Calculated properties

* PbZnSe2 (R-3m), -3.6% equibiaxial strain in (0001): revPBE+D3(BJ) theoretical VBM–CBM gap 0.00 eV
* EuPt2S2Se (P41212): PBE+U total magnetic moment per atom 1.17 μB per atom
* PbCNi3 (Pm-3m), same cell size and shape as MgCNi3: DFT-r2SCAN theoretical VBM–CBM gap 0.00 eV
* B3SbAs2 (Imm2): DFT-PBEsol hole conductivity effective mass (directional harmonic mean) 0.229 m₀
* ordered Ga0.25Al0.75N (P-43m), -0.8% equibiaxial strain in (001): DFT-PBEsol (remark: without LO-TO splitting) highest Γ-point phonon frequency 712 cm^-1
* Sn2GeSe6, sheet, ε_biax = +6% in plane: TPSS effective mass of electrons 0.37 m₀
* TaMnPb2Si2 (C2/m): WC average DOS within approximately ±0.2 eV of the Fermi level 0.589 states/eV per atom, spin polarization P close to the Fermi level -28.11 %, maximum site-projected spin moment 3.679 μB
* Ti2CSi (Pmm2): DFT-PBEsol cell volume per atom 13.3 A^3/atom
* ordered Ga0.125Al0.875As (P-4m2), +1% equibiaxial strain in (001): DFT-PBEsol lowest zone-center optical phonon frequency (negative if imaginary) 78.37 cm^-1
* iron(II) bromide (FeBr2), sheet, ε_biax = +1% in plane: DFT-r2SCAN (remark: without LO-TO splitting) highest Γ-point phonon frequency 226 cm^-1
* 4H-gallium selenide: PBE+D3(BJ) hole conductivity effective mass (directional harmonic mean) 0.210 m₀ [experiment: GaSe (P63mc): hole mass 1.33 m_e (film, 2 layers, in the basal plane, room-temperature ARPES)]
* Zn2HgSeTe2 (I-4m2): Stillinger-Weber (force field) (remark: without LO-TO splitting) highest Γ-point phonon frequency 304 cm^-1
* PtAgCu2 (P2): PW91 theoretical VBM–CBM gap 0.00 eV
* ZrSnS4 (P3m1): PBE+D3(BJ) cell volume per atom 22.3 A^3/atom
* Mn2SSe (P-6m2), -2% uniaxial strain along [1-100]: LAK maximum site-projected spin moment 4.110 μB
* LuH3O3 (P63): DFT-PBEsol (remark: without LO-TO splitting) highest Γ-point phonon frequency 3605 cm^-1